DFT results

formula, space group, case, functional, HSE06 lattice thermal conductivity κ_lat in the c direction at 300 K from the phonon Boltzmann equation [W/m-K], experiment
monoclinic yttrium niobate, -, "temperature: 300, grain: 20", HSE06, 5.21, -
chalcopyrite magnesium germanium phosphide, -, temperature: 300, HSE06, 26.34, -
Rh2WO6, P4_2/mnm, temperature: 300, HSE06, 16.20, -
perovskite lanthanum rhodate, -, temperature: 300, HSE06, 6.76, "thermal conductivity = 1.5 W/(m K) (GdFeO3 type, polycrystal, 300 K)"
Ga4GeSb2Te, I-42m, temperature: 300, HSE06, 12.04, -
barium metasilicate, R-3m, temperature: 300, HSE06, 5.84, -
SrCdCl4, I4_1/a, temperature: 300, HSE06, 0.72, -
Hg3BeTe4, P-43m, temperature: 300, HSE06, 1.46, -
CaGa2SnAs4, I-42m, temperature: 300, HSE06, 2.96, -
MgGaF5, C222_1, temperature: 300, HSE06, 6.06, -
clinopyroxene magnesium metagermanate, C2/c, temperature: 300, HSE06, 14.20, -
Ca2HfO4, Pbam, temperature: 300, HSE06, 13.97, -
monoclinic aluminum niobate, -, temperature: 300, HSE06, 15.26, "thermal conductivity = 2 W/(m K) (polycrystal, 90.6% dense, 298 K, laser flash with DSC heat capacity)"
Zn2WO4(SeO3), P21, temperature: 300, HSE06, 0.88, -
stannite-type silver zinc tin sulfide, -, temperature: 300, HSE06, 1.69, -
HgCdS2, P3m1, temperature: 300, HSE06, 2.57, -